{"compound": "AgPS", "space_group": "Pnma, no. 62", "system": "at 0.5 GPa", "method": "r2SCAN", "atomic volume [A^3/atom]": 20.5}
{"compound": "Y₂CoNi₃Si₄", "space_group": "P4̄m2, no. 115", "method": "PBEsol", "atomic volume [A^3/atom]": 14.3}
{"compound": "Nb₂Mo₅", "space_group": "C2/m, no. 12", "system": "(001)-plane biaxial strain: +3%", "method": "r2SCAN", "atomic volume [A^3/atom]": 16.8}
{"compound": "Pb₃SnTe₄", "space_group": "C2/m, no. 12", "system": "(001)-plane biaxial strain: -0.5%", "method": "CHGNet 0.3.0 (machine-learned potential)", "atomic volume [A^3/atom]": 34.7}
{"compound": "Sr2Si3", "space_group": "Cmcm", "system": "-2.4% biaxial strain in the (001) plane", "method": "PBEsol", "atomic volume [A^3/atom]": 23.3}
{"compound": "ordered In₀.₅Al₀.₅BP₂", "space_group": "P3m1, no. 156", "method": "r2SCAN", "atomic volume [A^3/atom]": 17.0}
{"compound": "LaNd₂SnO", "space_group": "P4/mmm, no. 123", "system": "(001)-plane biaxial strain: +1%", "method": "HSE06", "atomic volume [A^3/atom]": 25.0}
{"compound": "CuAlSe₂", "space_group": "Pmm2, no. 25", "method": "PBEsol", "atomic volume [A^3/atom]": 21.3, "experiment": "CuAlSe2 (I-42d): volume 21.54 Å³/atom (diffraction)"}